r2SCAN shifted to the HSE06 gap run on Cu4ZnFeGe2S8 in Amm2, #38 finished: refractive index at 589 nm (along a) = 3.42, refractive index at 589 nm (along b) = 3.49, refractive index at 589 nm (along c) = 3.61
DFT-r2SCAN run on Y6GeP2S3 in C2/m finished: volume = 22.6 Å³ per atom
DFT-r2SCAN run on CaPt2Au10 in Fmmm, #69 finished: electrons per atom (filled shells, Pt 5d) = 9.2, band centre from the Fermi level (filled shells, Pt 5d) = -2.79 eV, electrons per atom (filled shells, Au 5d) = 9.8, band centre from the Fermi level (filled shells, Au 5d) = -4.18 eV
r2SCAN+U run on Co3OF5 in Pm finished: magnetic moment = 0.00 μB per atom
r2SCAN+rVV10 run on BaSc2Bi2 in I4/mmm, #139 finished: field gradient Vzz (Ba) = -3.11 ×10²¹ V/m², field gradient's asymmetry (Ba) = 0.00, quadrupole coupling size (Ba) = 17.8 MHz, highest NQR line (Ba) = 8.88 MHz, field gradient Vzz (Sc) = 2.38 ×10²¹ V/m², field gradient's asymmetry (Sc) = 0.00
DFT-r2SCAN run on CsIn3 in I-4m2, #119 finished: mean Bader basin volume (Cs) = 40.8 Å³, mean Bader basin volume (In) = 34.1 Å³
DFT-r2SCAN run on fluoro-tremolite Ca2Mg5Si8O22F2 finished: mean Bader basin volume (Ca) = 11.7 Å³, mean Bader basin volume (Mg) = 4.5 Å³, mean Bader basin volume (Si) = 2.8 Å³, mean Bader basin volume (O) = 15.6 Å³, mean Bader basin volume (F) = 15.0 Å³
DFT-r2SCAN run on ErCr4Al8 in I4/mmm finished: elastic constant (C11) = 237 GPa, elastic constant (C12) = 29.8 GPa, elastic constant (C13) = 41.6 GPa, elastic constant (C33) = 190 GPa, elastic constant (C44) = 88.4 GPa, elastic constant (C66) = 75.2 GPa
DFT-r2SCAN run on strontium monogermanide (SrGe) in Pnma, #62 finished: interband ε2 (3 eV) = 12, interband ε2 (5 eV) = 6.7
r2SCAN+U run on Bi17W3O33 in P1, #1 finished: effective density of valence states at 300 K = 2.1e+20 per cm³, distance to the next valence band of its spin = 0.16 eV, distance to the valence top of the other spin = 0.25 eV
DFT-r2SCAN run on BaN2F in Pmmn, #59 finished: electrons per atom (filled shells, Ba 5p) = 5.9, band centre from the Fermi level (filled shells, Ba 5p) = -14.14 eV, electrons per atom (filled shells, N 2p) = 3.4, band centre from the Fermi level (filled shells, N 2p) = -7.20 eV, electrons per atom (filled shells, F 2p) = 5.7, band centre from the Fermi level (filled shells, F 2p) = -6.38 eV
DFT-r2SCAN run on CaAuGe2 in Cmcm finished: states at Fermi level with spin-orbit coupling = 0.28 per eV per atom
DFT-r2SCAN run on minrecordite (CaZn(CO3)2) finished: r2SCAN gap without the coupling = 4.80 eV
r2SCAN+U+rVV10 run on FeReBr7 in Pc, #7 finished: energy above hull = 58 meV/atom, density = 4.95 g/cm³, formation energy with spin-orbit coupling = -0.450 eV/atom
DFT-r2SCAN run on FePt6Cu in Fm-3m, #225 finished: magnetic moment = 0.56 μB per atom; vs experimental value: FePt6Cu (alloy, Pm-3m): saturation moment per atom = 0.5125 μB (5 K, SQUID magnetization at 5 T)
DFT-r2SCAN run on Fe2Al5 in P63/mmc finished: magnetic moment = 0.00 μB per atom
DFT-r2SCAN run on BaHfRuO6 in P312, #149 finished: quadrupole coupling size (Hf) = 1069 MHz, highest NQR line (Hf) = 229 MHz, field gradient Vzz (Ru) = -12.7 ×10²¹ V/m², field gradient's asymmetry (Ru) = 0.07, quadrupole coupling size (Ru) = 141 MHz, highest NQR line (Ru) = 42.2 MHz
DFT-r2SCAN run on MgInGa in Amm2, #38 finished: elastic constant (C11) = 77.3 GPa, elastic constant (C12) = 40.4 GPa, elastic constant (C13) = 37.4 GPa, elastic constant (C22) = 65.8 GPa, elastic constant (C23) = 42.6 GPa, elastic constant (C33) = 69.7 GPa
DFT-r2SCAN run on CaAuSi in Imm2, #44 finished: resistivity times mean free path along worst axis = 28.8 ×10⁻¹⁶ Ω m²
DFT-r2SCAN run on CaScGe in P4/nmm, #129 finished: reflectance (450 nm) = 44 %, reflectance (550 nm) = 42 %, reflectance (633 nm) = 47 %, reflectance (650 nm) = 46 %
DFT-r2SCAN run on BaMgGe in P4/nmm, #129 finished: volume = 28.8 Å³ per atom; vs experimental value: volume = 28.42 Å³/atom (diffraction)
DFT-r2SCAN run on LaAu3Sn2 in Immm, #71 finished: colour CIELAB (L*) = 83, colour CIELAB (a*) = 1, colour CIELAB (b*) = 7, colour CIELAB (C*) = 7
DFT-r2SCAN run on Gd2YMg3Rh2Cu in Amm2, #38 finished: electrons per atom (filled shells, Gd 5d) = 2.3, band centre from the Fermi level (filled shells, Gd 5d) = -2.10 eV, electrons per atom (filled shells, Gd 4f) = 7.0, band centre from the Fermi level (filled shells, Gd 4f) = -5.28 eV, electrons per atom (filled shells, Y 4d) = 2.2, band centre from the Fermi level (filled shells, Y 4d) = -2.03 eV
DFT-r2SCAN run on CaIr2B2 in Fddd, #70 finished: states at Fermi level with spin-orbit coupling = 0.15 per eV per atom, cohesive energy with spin-orbit coupling = 6.21 eV/atom
DFT-r2SCAN run on SrTaIr2Al in I-4m2, #119 finished: interband ε2 (3 eV) = 13, interband ε2 (5 eV) = 8.5
DFT-r2SCAN run on Hf2Ti3TaN6 in C2/m, #12 finished: electrons per atom (filled shells, Hf 5d) = 2.4, band centre from the Fermi level (filled shells, Hf 5d) = -5.16 eV, electrons per atom (filled shells, Ti 3d) = 2.5, band centre from the Fermi level (filled shells, Ti 3d) = -3.77 eV, electrons per atom (filled shells, Ta 5d) = 3.3, band centre from the Fermi level (filled shells, Ta 5d) = -4.54 eV
DFT-r2SCAN run on Sc4NS2 in Cmmm, #65 finished: colour CIELAB (L*) = 71, colour CIELAB (a*) = 3, colour CIELAB (b*) = 6, colour CIELAB (C*) = 6
DFT-r2SCAN run on lead hafnate (PbHfO3) in Pbam, #55 finished: bulk modulus = 135 GPa; vs experimental value: bulk modulus = 142 GPa (orthorhombic perovskite)
DFT-r2SCAN run on FeNi2Cu in Pmmm finished: interband ε2 (0.5 eV) = 44, interband ε2 (0.75 eV) = 24, interband ε2 (1 eV) = 22, interband ε2 (1.25 eV) = 29, interband ε2 (1.5 eV) = 30, interband ε2 (2 eV) = 23
DFT-r2SCAN run on Sr3AtO7 in Cm, #8 finished: mean Bader charge (Sr) = 1.64 e, mean Bader charge (At) = 3.29 e, mean Bader charge (O) = -1.17 e
DFT-r2SCAN run on BaSi2O5 in Pnma finished: gap slope with pressure = 64.2 meV/GPa, calculated gap slope with log volume = -3.65 eV, calculated least direct gap slope with log volume = -3.17 eV, hydrostatic bulk modulus = 56.9 GPa
DFT-r2SCAN run on ScNiIn5 in P4/mmm, #123 finished: volume = 21.2 Å³ per atom